hexagonal GaMnPt
functional: r²SCAN
Mn spin magnetic moment m$_{s}$: 4.03 μ_B

orthorhombic Ni$_{2}$Si
functional: vdW-DF-cx
cell volume per atom: 10.7 Å³ per atom
expt.: volume 10.92 Å³/atom (diffraction)